Q: What does PBEsol give for AgAu2 (space group Cmmm)?
A: The density of states N(E) averaged over approximately E_F ± 0.4 eV is 0.266 states/eV per atom.

Q: What does r2SCAN+D3(BJ) give for Be1 Se1 Te1 Zn1 (space group P3m1)?
A: The hole eff. mass (directional harmonic avg.) is 0.354 m_e.

Task: estimate the PBEsol result for As4 Ca3 In2 (space group Pnnm).
Answer: a-axis lattice constant 6.517 angstrom, b lattice parameter 16.04 angstrom, lattice parameter c 4.326 angstrom, theoretical density 4.771 g cm⁻³ and mean nearest-neighbour distance 2.755 angstrom
Measurements on it find a = 6.595 Å (crystal structure determination, on the paper's own axes). Measurements on As4 Ca3 In2 (orthorhombic) find a density of 4.69 g/cm³ (calculated from X-ray cell).

Q: What does PBE give for PtCu3 (space group Pm-3m) (on the lattice of PtNi3)?
A: The density of states N(E) averaged over approximately E_F ± 0.2 eV is 0.426 states/eV per atom, the arithmetic mean of the Voigt and Reuss shear moduli is 70.37 GPa, the E_VRH is 191.3 GPa, the single-crystal elastic constant C11 is 276.8 GPa, the single-crystal elastic constant C12 is 202.1 GPa and the single-crystal elastic constant C44 is 107.4 GPa.

Task: estimate the rev-vdW-DF2 result for Pt1 S2 Se2 Ti1 (space group P-3m1) (biaxial ε_∥ = +3%, (0001) plane).
Answer: a-axis lattice constant 3.692 angstrom, lattice parameter c 10.62 angstrom, theoretical density 6.159 g cm⁻³, mean nearest-neighbour distance 2.507 angstrom, shortest S–X distance (X in the first shell) 2.497 angstrom and longest S bond length in the first coordination shell 2.497 angstrom

Q: What does LDA give for InGa2Al2P5 (space group Imm2) (-3.6% biaxial strain in the (010) plane)?
A: The volume per atom is 19.9 Å^3/atom.

Q: What does GFN1-xTB (tight binding) give for Ge5 Si3 (space group P3m1) ([11-20] axis strained uniaxially by -1.6%)?
A: The E_strained − E_unstrained is 2.102 meV/atom and the uniaxial stress σ (positive in tension) is -1.764 GPa.

Task: estimate the PBEsol result for AuZn2 (space group I4/mmm) (+1.5% uniaxial strain along [110]) (remark: doubtful).
Answer: E_strained − E_unstrained 1.182 meV/atom